Computed values

stannite InZn2CuS4 [I-42m], uniaxial strain ε = +1.6% along [110]
functional: PBEsol
volume: 20.1 Å³/atom

AuCoBa2N [P4/mmm]
functional: SOGGA
volume: 22.1 Å³/atom

AgZnAlSe3 [P1]
functional: PET-MAD-S 1.6 (machine-learned potential)
volume: 24.0 Å³/atom

CuAg2SbTe4 [I-42m]
functional: HSE06
volume: 31.6 Å³/atom

NiAs-type niobium monosulfide
functional: AM05
volume: 15.2 Å³/atom
experimental value: volume = 15.42 Å³/atom (diffraction)

V2NbC [Cmcm]
functional: optB88-vdW
volume: 12.0 Å³/atom

PdMn2Ti3 [P4/mmm]
functional: r²SCAN
volume: 13.8 Å³/atom

Ga2Cu2TiMg [P-3m1]
functional: BEEF-vdW
volume: 15.7 Å³/atom

Nb2O5 (niobia) [C2/m], uniaxial strain ε = -0.8% along [100]
functional: SOGGA11
remark: doubtful: it relaxed to a cell whose proportions differ from the given one's by over 8%
volume: 18.3 Å³/atom
experimental value: unstrained Nb2O5 (C2/m): volume = 14.64 Å³/atom (diffraction)

Ti4Sc2C3 [C2/m]
functional: r²SCAN
volume: 14.5 Å³/atom

GaMoTi2 [P4/mmm]
functional: PBEsol
volume: 15.3 Å³/atom

BiNa2SbSe4 [P2/m]
functional: PBEsol
volume: 25.9 Å³/atom

alpha-NaFeO2-type HfSrN2, under biaxial strain of +2% in the (0001) plane
functional: SCAN
volume: 14.6 Å³/atom

KCaBr3 (potassium calcium bromide) [Cmcm], under biaxial strain of -0.75% in the (001) plane
functional: r²SCAN
volume: 32.0 Å³/atom

HgK2Te [Fm-3m]
functional: PBEsol
volume: 34.2 Å³/atom

LaPtGe2Sn [I4mm]
functional: OFR2
volume: 21.7 Å³/atom

Ga4AuCuLa6 [I4/mmm]
functional: PET-OMat-S (machine-learned potential)
volume: 26.5 Å³/atom

GaTa4C2As [P-6m2]
functional: PBEsol
volume: 14.0 Å³/atom

SnAg2MgSe3Te [Cm]
functional: r2SCAN+SOC
volume: 28.9 Å³/atom

BiBa4TeSBr [I-4m2]
functional: MACE-MPA-0 (machine-learned potential)
volume: 41.2 Å³/atom

ordered In0.8Al0.2P0.2As0.8 [I-4m2]
functional: PET-OMAD-S (machine-learned potential)
volume: 26.5 Å³/atom

SrAl [I4/mmm]
functional: PBEsol
volume: 29.2 Å³/atom

InAl3PSb3 [R3m]
functional: PBEsol
volume: 27.9 Å³/atom

Cs3SbF6 [R3]
functional: PET-MAD-S 1.6 (machine-learned potential)
volume: 23.5 Å³/atom